Calculations on TiFeAl2 in F-43m with r2SCAN yield a bulk modulus K of 110 GPa. With r²SCAN+rVV10, we obtain for 2H β-GaSe a bulk modulus K of 32 GPa. Experimentally, GaSe (P-6m2) has a bulk modulus of 34 GPa (give or take 2, by compression). Calculations on SnAl₅CaBa₄ in P6̄m2, No. 187 with r2SCAN yield a bulk modulus K of 34 GPa. With r2SCAN, we obtain for Zr₆As₂O in C2/m, No. 12 a bulk modulus K of 141 GPa. Calculations on Ir₃Rh₃La₂B₄ in P2/m, No. 10 with r2SCAN yield a bulk modulus K of 225 GPa. With r2SCAN, we obtain for KAu3Sn3 in Pmmn a bulk modulus K of 60 GPa. With r²SCAN+rVV10, we obtain for Ga₂Ba₃As₄ in C2/m, No. 12 a bulk modulus K of 36 GPa. With r2SCAN, we obtain for PdNi₃Y₄ in Pm, No. 6 a bulk modulus K of 80 GPa. Calculations on GaNi₃Ca₂Si₄ in P4̄m2, No. 115 with r2SCAN yield a bulk modulus K of 113 GPa. Calculations on InAg₂PdBa in Imm2, No. 44 with r2SCAN yield a bulk modulus K of 56 GPa. Calculations on PdNi₃La₂P₄ in P4̄m2, No. 115 with r2SCAN yield a bulk modulus K of 137 GPa. With r2SCAN, we obtain for Al₅Ga₃La₂ in Ibam, No. 72 a bulk modulus K of 75 GPa. With r²SCAN+U, we obtain for pyrochlore Ni₂Hg₂OF₆ a bulk modulus K of 118 GPa. Calculations on NbLi₂O₃ in C2/m, No. 12 with r2SCAN yield a bulk modulus K of 116 GPa. With r²SCAN+U+rVV10, we obtain for FeGe₂F₆ in C2/c, No. 15 a bulk modulus K of 24 GPa. Calculations on Co2Si-type Ni₂Ge with r2SCAN yield a bulk modulus K of 185 GPa.